Computed values

compound & space group & system & functional & result & lab value \\
\hline
barium sulfide BaS$_2$ & C2/c, monoclinic & - & HSE06 hybrid DFT & calculated bandgap energy 2.7 eV & BaS2 (C2/c): band gap = 2.72 eV (nanostructure, diffuse reflectance) \\
Cu$_2$MgSiS$_4$ & I$\bar{4}$2m, tetragonal & - & r2SCAN meta-GGA & magnetic moment 0.0 Bohr magnetons per atom & - \\
MgAl$_2$SiN$_4$ & Pmn2$_1$, orthorhombic & temperature: 300 & Boltzmann equation in r2SCAN & mean phonon thermal conductivity at 300 K calculated with the r2SCAN functional 103.7 W/m·K; κ$_{lat}$ along the lowest-conductivity axis (T = 300 K, BTE, r²SCAN) 100.79 W/m·K; r2SCAN Boltzmann-transport lattice thermal conductivity anisotropy (highest/lowest direction) at 300 K 1.07; mean fractional phonon linewidth at T = 300 K from r²SCAN Boltzmann transport calculations 0.30 %; proportion of κ$_L$ due to wave-like phonon tunnelling at 300 K (Boltzmann equation, r2SCAN) 0.00 % & - \\
α-Li$_3$AlH$_6$ & - & temperature: 300 & Boltzmann equation in the hybrid HSE06 & orientationally averaged κ$_{ph}$ at T = 300 K from the BTE with HSE06 force constants 6.13 W/m·K; smallest eigenvalue of κ$_{lat}$ (HSE06, phonon BTE, T = 300 K) 6.09 W/m·K; HSE06 Boltzmann-transport lattice thermal conductivity anisotropy (highest/lowest direction) at 300 K 1.02; average fractional linewidth Γ/ω at T = 300 K from the HSE06 phonon BTE 6.22 %; coherence fraction κ$_C$/κ$_L$ at 300 K (HSE06, BTE) 11.37 % & - \\